First-principles data

* PtRu$_{2}$Y$_{4}$ in R$\bar{3}$m: r²SCAN ε$_{1}$ at 633 nm -6.9, Im(ε) at 633 nm 18
* CrLa$_{2}$O$_{6}$ in C2/c: r²SCAN average volume per atom 14.2 Å³ per atom [experimental value: volume 14.26 Å³/atom (diffraction)]
* tetragonal Na₄OIBr in I4mm: r²SCAN EFG V$_{zz}$ (O) 0.21 ×10²¹ V/m², η$_{Q}$(O) 0.00, O quadrupolar coupling constant C$_{Q}$ (absolute value) 0.128 MHz, highest nuclear quadrupole resonance frequency of oxygen 0.038 MHz, EFG V$_{zz}$ (I) 0.64 ×10²¹ V/m², η$_{Q}$(I) 0.00
* Pd6Ag5As in Immm: r²SCAN ε$_{1}$ at 633 nm -8.1, Im(ε) at 633 nm 17
* OsSbSe in P2$_{1}$/c: r²SCAN E$_{hull}$ 0.0 meV atom⁻¹, cohesive energy per atom 4.64 eV/atom, mass per unit volume 10.74 g/cm3, formation energy with SOC -0.226 eV/atom [experimental value: density 10.89 g/cm³ (arsenopyrite type, 298 K, X-ray density)]
* MnCuS$_{2}$ in Pmma: HSE calculated spin-resolved band gap (one channel) 1.38 eV
* SrBiO$_{5}$N in Cm: r²SCAN EFG V$_{zz}$ (Sr) -2.75 ×10²¹ V/m², η$_{Q}$(Sr) 0.92, Sr quadrupolar coupling constant C$_{Q}$ (absolute value) 20.3 MHz, highest nuclear quadrupole resonance frequency of strontium 3.14 MHz, EFG V$_{zz}$ (Bi) -40.9 ×10²¹ V/m², η$_{Q}$(Bi) 0.36
* YNa$_{2}$IO$_{6}$ in P2$_{1}$/c: r²SCAN conduction-band effective mass 0.75 mₑ
* Co$_{2}$GeO$_{3}$ in P$\bar{1}$: r2SCAN+U Bader volume averaged over Co sites 10.6 Å3, Bader volume averaged over Ge sites 15.2 Å3, Bader volume averaged over O sites 12.8 Å3
* Fe$_{2}$NbY in P4/mmm: r²SCAN EFG V$_{zz}$ (Fe) 3.05 ×10²¹ V/m², η$_{Q}$(Fe) 0.03
* Pt$_{6}$Sc$_{5}$Ca in Cmmm: r²SCAN Sc 3d orbital occupancy per atom 1.8, mean energy of the filled scandium 3d states measured from the Fermi level -2.99 eV, Pt 5d orbital occupancy per atom 9.1, mean energy of the filled platinum 5d states measured from the Fermi level -3.66 eV
* GdOBr in P4/nmm: r2SCAN+rVV10 density of states effective mass for electrons 4.1 mₑ, electron effective density of states (Nc) at 300 K 2.1e+20 cm⁻³, spacing of the two lowest conduction bands in the spin channel of the CBM 0.13 eV, hole effective mass 1.9 mₑ, valence-band density-of-states effective mass 2.1 mₑ, N$_{V}$ (300 K) 7.7e+19 cm⁻³
* Ga$_{4}$Sc$_{2}$La$_{3}$ in C2/m: r²SCAN density of states at the Fermi level 0.69 per eV per atom
* Ir$_{7}$Zr$_{4}$Si$_{6}$ in Im$\bar{3}$m: r²SCAN (remark: metallic, and in good metals electrons carry most of the heat) bulk/shear modulus ratio 1.92, compressional wave velocity 5.68 km s⁻¹, v$_{t}$ 3.15 km s⁻¹, v$_{m}$ 3.51 km s⁻¹, Debye temp. 419 K, κ$_{min}$ 1.1 W m-1 K-1
* MoAgCl$_{4}$ in C2/c: HSE calculated energy band gap 3.07 eV
* PdCaAs$_{2}$ in Cmcm: r²SCAN unscreened free-electron (Drude) plasma energy 4.93 eV, lowest of the three principal unscreened plasma energies 2.77 eV, lowest bulk plasmon energy 15.35 eV, negative of the ratio of the real to the imaginary part of the permittivity at 633 nm 0.49, opaque-surface solar absorptance α$_{sol}$ 42 %, fraction of daylight transmitted by a 10-nm-thick film 47 %